First-principles data

Hf3Br2Cl4 (P3m1), -2.25% biaxial strain in the (0001) plane, other dimensions held / rev-vdW-DF2 / electron band mass 0.49 m₀
hexagonal PuF3 (P63/mmc), uniaxial [11-20] strain of +2.4% / DFT-LDA / maximum site-projected spin moment 4.695 Bohr magnetons
tetragonal Pt6PbAl (P4/mmm) / r2SCAN meta-GGA / volume 16.0 Å^3/atom
AlGa3O6 (R3), +3% biaxial strain in the (0001) plane / r2SCAN meta-GGA / lattice constant a 5.086 Å / unit cell dimension c 13.09 Å / theoretical density 5.644 g/cc / average nearest-neighbor distance ⟨d_NN⟩ 1.939 Å / shortest bond length from Al to its first coordination sphere 1.911 Å / longest Al bond length in the first coordination shell 1.990 Å
trigonal SrCa2Te3 (P-3m1) / r2SCAN meta-GGA / electron band mass 0.36 m₀
orthorhombic Cs2TiF2Br2Cl2 (Fmmm) / r2SCAN meta-GGA / formation energy from the elements -2.51 eV atom⁻¹
monoclinic HfSSe (C2/m), under 6 GPa / rev-vdW-DF2 / calculated energy band gap 0.00 eV
alpha-NbPd3, -1.5% biaxial strain parallel to (110) / PET-OMAD-S (machine-learned potential) / volume 14.7 Å^3/atom; vs experimental value: unstrained NbPd3 (I4/mmm): volume = 14.90 Å³/atom (diffraction)
C22H18Cl2N2Pd (P-1) / r2SCAN+D3(BJ) / minimum optical phonon frequency ω_min at the Γ point (imaginary modes negative) 48.79 1/cm
TbPtBi (F-43m), on the lattice of TbPtSb / DFT (PBEsol) / average nearest-neighbor distance ⟨d_NN⟩ 2.832 Å / Bi-site bond length averaged over the 4 nearest neighbours 2.832 Å
rhombohedral Li3VSSe3 (R3m) / r2SCAN0 / calculated energy band gap 3.58 eV
Ti5In4Si (P4/mmm) / MACE-MPA-0 (machine-learned potential) / bulk modulus B 102 GPa
monoclinic C2H6Cd (P21/c) / mTASK (remark: doubtful) / directionally averaged hole effective mass (harmonic mean) 1.974 m₀
Ni5GaP (P4/mmm) / r2SCAN+rVV10 / volume 11.1 Å^3/atom
cubic Ta11NbCr4 (Pm-3m) / DFT (PBEsol) / volume 16.0 Å^3/atom
hexagonal Sr2Zn3Al (P-6m2) / PET-OMAD-S (machine-learned potential) (remark: without LO-TO splitting) / top zone-centre optical mode 253 1/cm
tetragonal Sc3CoAg2 (P4/mmm) / DFT (PBEsol) / electronic DOS in a window of about ±0.2 eV centered on the Fermi energy 0.822 states/eV per atom / spin polarization P close to the Fermi level 2.24 % / maximum site-projected spin moment 0.641 Bohr magnetons / E_MAE (easy axis > 0) 0.007 meV/atom / K_MCA (> 0 for an easy axis) 0.061 MJ/m³ / m_L (most magnetic element) 0.038 Bohr magnetons
hexagonal MoCo7 (P-6m2) / PET-OMat-S (machine-learned potential) / volume 11.2 Å^3/atom
ZrMoSi2C4 (P3m1), P3m1 order with 30% unlike pairs / DFT (PBEsol) / E − E(P3m1 order, 40% unlike pairs) -48.44 meV/atom
trigonal SnBi4S7 (P-3m1) / vdW-DF-cx / volume 25.6 Å^3/atom
TlGaF6 (R-3) / optB88-vdW / electron band mass 0.63 m₀
monoclinic Co2Cu3Ni3 (Pm) / r2SCAN meta-GGA / electronic DOS in a window of about ±0.2 eV centered on the Fermi energy 0.701 states/eV per atom / spin polarization P close to the Fermi level -57.61 % / maximum site-projected spin moment 2.045 Bohr magnetons
RbScGaF7 (Amm2) / HSE06 hybrid DFT / longest Rb bond length in the first coordination shell 3.268 Å
InAl3PSb3 (Pmm2) / SOGGA11 (remark: without LO-TO splitting) / top zone-centre optical mode 357 1/cm
rhombohedral LuGaB2O6 (R-3) / DFT (PBEsol) / formation energy from the elements -2.69 eV atom⁻¹
HfTiSe2Te2 (P3m1), at 1.5 GPa / DFT-LDA / electronic DOS in a window of about ±0.2 eV centered on the Fermi energy 0.349 states/eV per atom
Fe3S4 (C2/m), on the lattice of Fe3Se4 / DFT (PBEsol) / average nearest-neighbor distance ⟨d_NN⟩ 2.275 Å / average first-shell bond length around the S site 2.373 Å
tetragonal MgB2O4 (I4/m) / r2SCAN meta-GGA / elastic stiffness coefficient c33 464.3 GPa / elastic stiffness coefficient c44 35.17 GPa / Poisson's ratio (Voigt–Reuss–Hill average) 0.135 / longitudinal acoustic velocity (polycrystalline average) 7.416 km/s / isotropic aggregate V_S 4.817 km/s / elastic Debye temperature θ_D 745.5 K
MgCo2 (Fd-3m) / DFT (PBEsol) / elastic stiffness coefficient c44 75.08 GPa / maximum site-projected spin moment 1.553 Bohr magnetons / Poisson's ratio (Voigt–Reuss–Hill average) 0.300 / longitudinal acoustic velocity (polycrystalline average) 6.020 km/s / isotropic aggregate V_S 3.216 km/s / elastic Debye temperature θ_D 457.1 K
orthorhombic Ta2W3Ge (Cmmm) / r2SCAN meta-GGA / electronic DOS in a window of about ±0.2 eV centered on the Fermi energy 0.466 states/eV per atom
tetragonal CuTi4Al5 (P4/mmm) / EAM (force field) / volume 16.9 Å^3/atom
rhombohedral BaLi4P2 (R-3m) / DFT (PBEsol) / volume 18.9 Å^3/atom